Computed values

Task: estimate the HISS result for a (10-10) slab of trigonal strontium lead telluride (SrPb2Te3) in P-3m1 (film thickness 11.9 Å).
Answer: CBM depth below vacuum 3.97 eV

Q: What does HISS+SOC give for double perovskite strontium yttrium tantalate (010) (film thickness 8.8 Å)?
A: The CBM depth below vacuum is 1.55 eV.

Task: estimate the r2SCAN result for a free-standing 2D crystal of palladium tin selenide (PdSnSe4).
Answer: CBM depth below vacuum 5.21 eV

Task: estimate the HSE12 result for rutile magnesium difluoride (110) in P4_2/mnm (film thickness 13.1 Å).
Answer: CBM depth below vacuum 2.18 eV

Task: estimate the r2SCAN result for scheelite-type rubidium perrhenate (001) (film thickness 16.2 Å).
Answer: CBM depth below vacuum 3.13 eV

Q: What does r2SCAN+rVV10 give for a (010) slab of monoclinic cadmium zinc telluride (Cd3Zn2Te5) in Cm (film thickness 4.5 Å)?
A: The CBM depth below vacuum is 3.15 eV.

Q: What does HSE06+D3 give for a free-standing 2D crystal of monoclinic titanium tin selenide (TiSn4Se10) in C2/m (number of layers: 1)?
A: The CBM depth below vacuum is 5.48 eV.

Task: estimate the r2SCAN result for rhombohedral InGa3P3As (11-20) in R3m (film thickness 5.9 Å).
Answer: CBM depth below vacuum 4.79 eV

Task: estimate the HSE06 result for the (100) surface of GaB2As2Sb in Imm2 (3.5 Å film).
Answer: CBM depth below vacuum 3.54 eV

Q: What does optB88-vdW give for tetragonal Al2SiTe (110) in I-42d (film thickness 18.9 Å)?
A: The CBM depth below vacuum is 4.28 eV.

Q: What does TASK give for a (100) film of BaAl2S4 (about 8 Å thick (on the ordered crystal's own axes), with Te for the outermost S)?
A: The CBM depth below vacuum is 2.13 eV.

Q: What does N12-SX give for monoclinic Cd2HgSeTe2 (010) in Cm (film thickness 6.8 Å)?
A: The CBM depth below vacuum is 3.57 eV.

Q: What does HSE06 give for a (11-20) slab of rhombohedral magnesium cadmium telluride (Mg2Cd3Te5) in R3m (film thickness 4.6 Å)?
A: The CBM depth below vacuum is 3.06 eV.

Task: estimate the rVV10 result for a free-standing 2D crystal of monoclinic Ge2SnF8 in C2/m (layer count 2).
Answer: CBM depth below vacuum 4.19 eV

Q: What does HSE06 give for orthorhombic tin(II) oxide (010) in P2_12_12_1 (film thickness 10.9 Å)?
A: The CBM depth below vacuum is 3.37 eV.
In experiments on SnO (P4/nmm), the electron affinity is 3.8 eV (printed film about 4 nm thick, UPS).

Task: estimate the PBEsol result for the (010) surface of In2Ga2P3As in Cm (4.0 Å film).
Answer: CBM depth below vacuum 3.79 eV

Q: What does rVV10 give for a free-standing 2D crystal of monoclinic W4MoS6Te4 in Cm (layer count 2) (remark: doubtful)?
A: The CBM depth below vacuum is 3.65 eV.

Q: What does r2SCAN give for orthorhombic scandium sesquitelluride (100) in Fddd (film thickness 6.1 Å)?
A: The CBM depth below vacuum is 4.43 eV.

Task: estimate the HSE12 result for a V_Te× center in a sheet of TeSe2 (36-site supercell) (remark: doubtful: the run may have ended in a false, metastable or unconverged electronic or spin state).
Answer: CBM depth below vacuum 5.98 eV

Q: What does HSE06 give for the (010) surface of Ga2Al3As5 in Cm (4.0 Å film)?
A: The CBM depth below vacuum is 3.47 eV.

Q: What does HSE12 give for a free-standing 2D crystal of CuC4N2H4Cl2?
A: The CBM depth below vacuum is 3.73 eV.

Q: What does HSE06 give for a slab model of the (100) surface of Sr2NiO3Cl (approximately 8 Å thick, with Co on the outermost Ni sites) (remark: doubtful)?
A: The CBM depth below vacuum is 4.76 eV.

Task: estimate the HSE06+D3 result for a sheet of Re2SSe2Te in P-1 (1 layer).
Answer: CBM depth below vacuum 3.73 eV

Q: What does PBEsol give for orthorhombic Pb2CdSe2Te (010) in Immm (film thickness 6.1 Å)?
A: The CBM depth below vacuum is 3.96 eV.

Task: estimate the PBEsol result for a (001) slab of orthorhombic barium silver hafnium selenide (BaAg2HfSe4) in I222 (film thickness 12.8 Å).
Answer: CBM depth below vacuum 3.86 eV

Task: estimate the HSE06 result for a (100) slab of tetragonal indium tin telluride (In4SnTe5) in I4/mmm (film thickness 4.4 Å).
Answer: CBM depth below vacuum 4.15 eV

Q: What does HSE06 give for a (001) slab of orthorhombic thorium chromium sulfide (ThCrS3) in Pnma (film thickness 8.8 Å) (remark: not the ground state; doubtful)?
A: The CBM depth below vacuum is 3.90 eV.

Q: What does vdW-DF3-opt2 give for a (100) slab of orthorhombic potassium barium bismuth oxide (KBa2BiO5) in Immm (film thickness 8.6 Å)?
A: The CBM depth below vacuum is 2.83 eV.

Task: estimate the HSE06@PBE result for a free-standing 2D crystal of stibnite diantimony trisulfide (number of layers: 1).
Answer: CBM depth below vacuum 3.85 eV

Task: estimate the PBEsol result for the (001) surface of CdGa2GeO6 in C2/c (5.2 Å film).
Answer: CBM depth below vacuum 5.15 eV

Task: estimate the r2SCAN+rVV10 result for a free-standing 2D crystal of trigonal germanium(II) sulfide in P3m1 (number of layers: 1) (remark: doubtful).
Answer: CBM depth below vacuum 3.92 eV
In the lab, GeS (Pnma) shows an electron affinity of 4.11 eV (photoemission ionisation energy minus band gap).

Task: estimate the HISS+SOC result for monoclinic InGa4P4As (010) in Cm (film thickness 5.9 Å).
Answer: CBM depth below vacuum 4.70 eV